Calculated properties

According to r²SCAN, GaAlO3 in R3c (remark: doubtful: it includes the strain energy of another functional's geometry) has a formation energy of -2.66 eV/atom.
At the PBEsol level, Zr₂GeSi₃N₈ in #6 shows a formation energy of -1.02 eV/atom.
According to SevenNet-l3i5 (machine-learned potential), a sheet of Ni2SSe in P4mm (1 layer) (remark: doubtful: it includes the strain energy of another functional's geometry) has a formation energy of -0.28 eV/atom.
At the LAK level, Pb₃SeTe₂ in #139 (remark: doubtful: it includes the strain energy of another functional's geometry) shows a formation energy of -0.49 eV/atom.
At the RPBE level, AgInBi intermetallic in #44 (remark: doubtful: it includes the strain energy of another functional's geometry) shows a formation energy of 0.13 eV/atom.
At the PBEsol level, CeLaH4 in R-3m shows a formation energy of -0.59 eV/atom.
According to r²SCAN, scandium indium aluminum nitride (Sc₂In₂Al₃N₇) in #160 has a formation energy of -1.13 eV/atom.
According to PBEsol+D3(BJ), ordered CaSe₀.₅Te₀.₅ in #160 (remark: doubtful: it includes the strain energy of another functional's geometry) has a formation energy of -1.45 eV/atom.
According to rev-vdW-DF2, hafnium cobalt silicide (HfCoSi) in #216 (remark: doubtful: it includes the strain energy of another functional's geometry) has a formation energy of -0.59 eV/atom.
At the SevenNet-0+D3(BJ) (machine-learned potential) level, sodium lithium cadmium chloride (Na₄Li₂CdCl₈) in #139 shows a formation energy of -1.83 eV/atom.
According to r²SCAN+rVV10, HfSSe in #156 (remark: doubtful: it includes the strain energy of another functional's geometry) has a formation energy of -1.71 eV/atom.
According to PBE+D4, indium monosulfide in #187 (remark: doubtful: it includes the strain energy of another functional's geometry) has a formation energy of -0.60 eV/atom. In the lab, InS (Pnnm) shows a formation enthalpy of -140 kJ/mol (298 K, thermochemical tables).